Calculated properties

DFT (PBEsol) predicts that baddeleyite-type TiO2 [P21/c] (remark: without LO-TO splitting) has a highest zone-center phonon of 779 cm-1. As measured, TiO2 (rutile, P42/mnm) has a highest zone-centre phonon of 826 cm⁻¹ (Raman-active B2g mode).

DFT (PBE) gives ordered Hg0.5Zn0.5Te [P-4m2] (remark: without LO-TO splitting) a highest zone-center phonon of 157 cm-1.

DFT (PBEsol) predicts that ordered In0.75Ga0.25P0.25Sb0.5As0.25 [Pmm2] ([001] axis strained by -3%, remaining dimensions unchanged) (remark: without LO-TO splitting) has a highest zone-center phonon of 312 cm-1.

DFT-LDA gives a sheet of InTe (remark: without LO-TO splitting) a highest zone-center phonon of 212 cm-1.

MACE-MPA-0 (machine-learned potential) gives GePb2O6 [C222] (remark: without LO-TO splitting) a highest zone-center phonon of 730 cm-1.

DFT (PBEsol) gives HLuO2 [Pmn21] (remark: without LO-TO splitting) a highest zone-center phonon of 2658 cm-1.

MACE-MPA-0+D3(BJ) (machine-learned potential) predicts that MgGeN2 [P3m1] ((0001) plane strained biaxially by -1.5%) (remark: without LO-TO splitting) has a highest zone-center phonon of 818 cm-1.

PET-OMat-S (machine-learned potential) gives ScNbO4 [P-4m2] (remark: without LO-TO splitting) a highest zone-center phonon of 629 cm-1.

DFT-LDA gives CsCl-type AgF ((001) plane strained biaxially by -1%) (remark: without LO-TO splitting) a highest zone-center phonon of 198 cm-1. Experimentally, unstrained AgF (Fm-3m) has a zone-centre TO phonon of 176 cm⁻¹ (low temperature).

MACE-MPA-0 (machine-learned potential) gives RuCoSi4 [R-3m] (remark: doubtful: it relaxed to a cell whose proportions differ from the given one's by over 8%; without LO-TO splitting) a highest zone-center phonon of 334 cm-1.

rVV10 gives ordered Sn0.5Ge0.5O [P4/nmm] (biaxially strained by +1.5% in the (001) plane, cell otherwise fixed) (remark: without LO-TO splitting) a highest zone-center phonon of 491 cm-1.

PET-MAD-S 1.6 (machine-learned potential) predicts that ordered Ta0.5Nb0.5C [P-6m2] (remark: without LO-TO splitting) has a highest zone-center phonon of 695 cm-1.

DFT (PBE) gives LiLaAg2 [P4/mmm] (remark: without LO-TO splitting) a highest zone-center phonon of 204 cm-1.

PET-OMat-S (machine-learned potential) gives Zr3Te2S [R32] (biaxially strained by +1.6% in the (0001) plane, cell otherwise fixed) (remark: without LO-TO splitting) a highest zone-center phonon of 232 cm-1.

DFT-LDA gives Heusler TiFe2Sn [Fm-3m] ((001) plane strained biaxially by -1.5%) (remark: without LO-TO splitting) a highest zone-center phonon of 298 cm-1.

DFT-LDA gives wurtzite InSb (remark: without LO-TO splitting) a highest zone-center phonon of 186 cm-1. In experiments on InSb (zincblende, F-43m), the highest zone-centre phonon is 179.6 cm⁻¹ (300 K, polarized micro-Raman).

PET-OMat-S (machine-learned potential) gives ZnNiSi2O6 [C2/c] (remark: without LO-TO splitting) a highest zone-center phonon of 1038 cm-1.

DFT-LDA gives SrZrN2 [R-3m] (-0.8% biaxial strain in the (0001) plane) (remark: without LO-TO splitting) a highest zone-center phonon of 611 cm-1.

MACE-MPA-0 (machine-learned potential) predicts that ordered Ge0.75Sn0.25 [P3m1] (remark: without LO-TO splitting) has a highest zone-center phonon of 240 cm-1.

DFT (PBEsol) gives YAlN2 [R-3m] (remark: without LO-TO splitting) a highest zone-center phonon of 671 cm-1.

PBE+D3(BJ) gives WSe3 [P-421m] (remark: without LO-TO splitting) a highest zone-center phonon of 298 cm-1.

DFT (PBEsol) predicts that CdVO3 [P4mm] (on the lattice of PbVO3) (remark: without LO-TO splitting) has a highest zone-center phonon of 829 cm-1.

DFT (PBEsol) predicts that calcite-type GaBO3 [R-3c] (remark: without LO-TO splitting) has a highest zone-center phonon of 1236 cm-1.

MACE-MPA-0 (machine-learned potential) gives LiCo6N4 [P-6m2] (remark: doubtful: it relaxed to a cell whose proportions differ from the given one's by over 8%; without LO-TO splitting) a highest zone-center phonon of 358 cm-1.